Computed values

compound  symmetry  case  observed  functional  remark  result
Pt3Ni5  P4/mmm  -  -  WC  -  total magnetic moment per atom 0.52 Bohr magnetons per atom
FeIrPd6  P4/mmm, No. 123  -  -  PET-OMat-S (machine-learned potential)  -  ΔH_f 0.03 eV atom⁻¹
Ag3Cu3In2  R-3m, No. 166  -1.5% biaxial strain in the (10-10) plane  -  PET-OMat-S (machine-learned potential)  -  V/N 16.6 Å^3/atom
C3GaGe2NSi  Pm, No. 6  -  -  TASK  -  theoretical band gap 2.99 eV
Al2Te3  Imm2, No. 44  on the lattice of Ga2Te3  unstrained Al2Te3 (wurtzite, P63mc): optical gap = 2.2 eV (300 K)  DFT (r2SCAN)  -  theoretical min. direct gap 1.376 eV
AgCr3S8  C2/m, No. 12  -  -  DFT (r2SCAN)  -  total magnetic moment per atom 0.26 Bohr magnetons per atom
HKNaP  P3m1, No. 156  +1.5% uniaxial strain along [11-20]  -  AM05  -  electron effective mass m* 0.27 m_0
Kr  P63/mmc  -1% uniaxial strain along [1-100]  -  DFT-LDA  -  hole effective mass (harmonic mean over directions) 1.733 m_0
AgS3SnTl  Cmcm, No. 63  -1.6% biaxial strain in the (001) plane  -  DFT (r2SCAN)  doubtful  k at 589 nm 0.714
Ru6TaTi5  Cmmm, No. 65  -2% biaxial strain in the (100) plane  -  vdW-DF2  -  DOS within ~0.4 eV of E_F 0.553 states/eV per atom
Co2NiPt  Amm2, No. 38  -4.5% biaxial strain in the (100) plane, other dimensions held  -  DFT (PBEsol)  doubtful: the average over energy may be far from the value at the Fermi level itself, and can even change the other way  DOS within ~0.2 eV of E_F 0.920 states/eV per atom; spin polarisation in the vicinity of the Fermi level -63.77 %
Cu4In3Mn  P3m1, No. 156  -  -  DFT (r2SCAN)  -  V/N 17.1 Å^3/atom
Ni3S  C2/m, No. 12  at 5 GPa  -  SOGGA  -  V/N 11.0 Å^3/atom
AlCrPt2  P4/mmm, No. 123  on the lattice of CrPt2Ga  -  PBEsol+DMFT  -  largest screened d-shell local moment in the paramagnetic phase 3.986 μ_B; instantaneous d-shell moment (maximum over sites) 4.126 μ_B
cubic Ge2In2O7  -  -0.75% biaxial strain in the (111) plane  -  DFT (PBEsol)  -  electron effective mass m* 0.19 m_0
CrCo3  Pmmn  -  -  MS-B86bl  doubtful  theoretical band gap 0.00 eV
Ca6In2O  Fm-3m, No. 225  +2% biaxial strain in the (110) plane  -  HSE03  -  V/N 28.7 Å^3/atom
Fe2NiPdSn4Ta4  I-4, No. 82  -  -  hybrid DFT (HSE06)  -  ΔH_f -0.06 eV atom⁻¹
CrNbPt6  P-6m2, No. 187  -  -  MACE-MPA-0 (machine-learned potential)  -  K_0 234 GPa
NbNi2  Immm  -  -  DFT (PBEsol)  -  lowest q = 0 optical phonon frequency ν_opt (minus sign if imaginary) 167.0 1/cm
W3MoS8  P-6m2  -  Mo0.25W0.75S2 (alloy, P63/mmc): band gap = 2.27 eV (1 layer, 300 K, scanning tunnelling spectroscopy)  HSE03  -  theoretical band gap 1.26 eV
ScMoN2  Pmm2  -  -  PET-MAD-S 1.6 (machine-learned potential)  without LO-TO splitting  highest Γ-point phonon frequency 569 1/cm
GeMg2O4  I-42d, No. 122  -  -  DFT (PBEsol)  doubtful  hole effective mass (harmonic mean over directions) 3.146 m_0; polycrystalline Poisson's ratio ν (Hill average) 0.277
Br3La  R-3, No. 148  on the lattice of YBr3  -  HSE06+D3  -  mean nearest-neighbour distance 2.909 Å; average distance from the La site to its 6 nearest neighbors 2.912 Å